Computed values

MnO2 in I4/m, no. 87 | r2SCAN+U | mass per unit volume 4.27 g/cm³ | E_compound − E_competing phases 8 meV/atom [experiment: density = 4230 kg/m³ (cryptomelane, α)]
SrSiN2 in P2_1/c, no. 14 | G₀W₀@r2SCAN | calculated G0W0 band gap 4.58 eV [experiment: optical gap = 4.2 eV (roughly, at an unstated temperature)]
Sn4RhCo3(20-21) surface in P-62m, no. 189 | r²SCAN | specific surface energy 1.29 J/m^2
PtZn2O4 in P4_122, no. 91 | HSE | calculated band gap 3.50 eV
Ti3Cr2Ge3 in P63/mcm | r²SCAN | net spin moment 0.00 μ_B/atom
WLaB4 in P2/m, no. 10 | r2SCAN+rVV10 | mean atomic volume 11.5 Å³/atom
CsThCuPo3 in P21/m | r2SCAN+rVV10 (remark: with spin-orbit coupling) | E_compound − E_competing phases 61 meV/atom
AcLa24As23 in I422, no. 97 | r2SCAN+rVV10 | net spin moment 0.00 μ_B/atom
Fe2Mn3Ge3 in P6_3/mcm, no. 193, double counting: fixed, kelvin: 600 | r2SCAN+DMFT at 600 K with a fixed double counting | percentage of magnetic-ion-derived states at the poorer edge of the DMFT gap E_g, reported as 0 if E_g is zero or set by a wide band 0.00 %
Ni4YP4 in P4/mmm, no. 123 | r²SCAN | calculated band gap 0.00 eV
Ga6SbIO14F2(100) surface in Imm2, no. 44 | band alignment in G0W0 (on r2SCAN's bands) | ionization energy (G0W0) 9.51 eV | G0W0 electron affinity of the most stable surface 6.88 eV
Pb2Zr3C2 in P-3m1, no. 164 | r²SCAN | mass per unit volume 8.91 g/cm³ | E_compound − E_competing phases 70 meV/atom | energy of cohesion 6.12 eV atom⁻¹ | electronic density of states at the Fermi level N(E_F) 0.34 per eV per atom
GaS in P42/m | r2SCAN+rVV10, without spin-orbit coupling, over all directions | average electron effective mass 1.78 m_e
2H-VSe2 in P63/mmc | HSE | calculated minimum vertical gap between the valence and conduction bands 0.94 eV
marcasite-type NiSe2 in Pnnm | r2SCAN+rVV10 | modulus of rigidity (G) 51 GPa | elastic modulus 127 GPa
TaCN3 in R-3c | r²SCAN | mean atomic volume 9.7 Å³/atom
Y3C4 in P4/mnc, no. 128 | r²SCAN | ΔH_f -0.47 eV atom⁻¹
La2LuGa4AlO12 in I41/acd | HSE | calculated band gap 5.26 eV
Gd8Si8O27 in P1, no. 1 | r²SCAN | mean atomic volume 12.5 Å³/atom
Cu3Be2Ga3Te8 in P-4, (110) surface | r2SCAN+rVV10 | specific surface energy 0.51 J/m^2
Pd2ZrSc in Fm-3m, no. 225 | r²SCAN | net spin moment 0.00 μ_B/atom
CdIr5NiMgB2(110) surface in P4_2/mnm, no. 136 | r²SCAN | specific surface energy 1.99 J/m^2
Lu2TeSIBr in P21/m | HSE | calculated band gap 2.48 eV
CsRuIrGeAs in Imm2, (001) surface, slab: large | r²SCAN | r²SCAN adsorption energy of H -0.36 eV | DFT-r2SCAN CO adsorption energy -1.28 eV | atomic hydrogen adsorption energy minus CO adsorption energy from the r²SCAN meta-GGA 0.92 eV